First-principles data

LiInS2 [P3m1] / HSE06 / volume 20.3 Å³ per atom [experiment: LiInS2 (Pna21): volume 22.43 Å³/atom (diffraction)]
Sr3Mg2CoO6 [C2] / r²SCAN / volume 15.2 Å³ per atom
In2CoNiSb2 [R3m], +1% biaxial strain in the (10-10) plane / r2SCAN+rVV10 / volume 19.6 Å³ per atom
RbNaMg2As2 [P4mm] / OFR2 / volume 26.3 Å³ per atom
SrNi2Si2 [I4/mmm] / r2SCAN+rVV10 / volume 16.5 Å³ per atom
HfAuSn [F-43m] / PBEsol / volume 22.1 Å³ per atom
BaFe2PAs [I4mm], -0.75% uniaxial strain along [100] / r2SCAN+rVV10 / volume 18.3 Å³ per atom
trigonal Cs3Bi2Cl9 [P-3m1] / r²SCAN / volume 34.5 Å³ per atom
LaScAsTe [R3m] / HISS / volume 26.9 Å³ per atom
ZrSn2S3Se3 [P3m1], +1% biaxial strain in the (0001) plane / r2SCAN+D3(BJ)-ATM / volume 25.1 Å³ per atom
ordered K1.25Li0.75O [P-43m] / PBEsol / volume 17.4 Å³ per atom
Sr2CN2F2 [P-3m1], -0.5% uniaxial strain along [1-100] / HISS / volume 16.7 Å³ per atom
MgGa2O4 [Cmcm] / r2SCAN+rVV10 / volume 9.3 Å³ per atom
Ti4ZrMo3C4 [R3m] / r2SCAN+SOC / volume 13.3 Å³ per atom
CaBiS2Br [C2/m], +2% biaxial strain in the (010) plane / MACE-MPA-0 (machine-learned potential) / volume 29.1 Å³ per atom
YCuAl2 [Cmcm] / r²SCAN / volume 18.1 Å³ per atom